terbium indate [No. 185] by r2SCAN0 (remark: 4f levels left out) -> theoretical bandgap 4.7 eV
rock-salt europium selenide by HSE06+D3 -> volume 28 Å³ per atom; vs observed: volume 29.66 Å³/atom (diffraction)
B2 MgAg [Pm-3m] by r2SCANh -> elastic constant C33 85.6 GPa, elastic constant C44 53.2 GPa, elastic constant C66 53.2 GPa; vs observed: C44 51.7 GPa (beta', single crystal, 77 K)
monoclinic nickel diphosphide by r²SCAN -> volume 15 Å³ per atom; vs observed: volume 14.59 Å³/atom (diffraction)
Dy2O3 [Ia-3] by LDA -> lattice constant a 10.449 Å; vs observed: a = 10.667 Å (cubic C-type (bixbyite))
Mn5Si3-type pentatitanium trisilicide by r²SCAN -> elastic constant C33 284 GPa, elastic constant C44 102 GPa, elastic constant C66 92.4 GPa; vs observed: C33 268 GPa (hexagonal Ti5Si3, 298 K), C44 93 GPa (hexagonal Ti5Si3, 298 K), C66 89.3 GPa (single crystal, rectangular parallelepiped resonance)
iridarsenite (iridium diarsenide) by r2SCAN+rVV10 -> volume 17 Å³ per atom; vs observed: volume 17.34 Å³/atom (diffraction)
P-phase sodium niobate by vdW-DF-cx -> lattice constant a 5.516 Å, cell parameter along the b axis 5.576 Å, unit-cell parameter c 15.527 Å; vs observed: a = 3.898 Å (perovskite, on the paper's own axes)
InBr [Cmcm] by LDA -> high-frequency relative permittivity 9.94; vs observed: electronic permittivity 6.5
KInS2 [C2/c] by HSE06 -> theoretical bandgap 3.2 eV
magnesium aluminate spinel [No. 227] by revPBE+D3 -> high-frequency relative permittivity 3.06; vs observed: electronic permittivity 2.96 (square of refractive index)
antimony selenoiodide [No. 62] by r2SCAN+D4 (remark: without LO-TO splitting) -> ω_max(Γ) 221 cm-1; vs observed: SbSeI (Pnma): highest zone-centre phonon 206 cm⁻¹ (film, Raman scattering)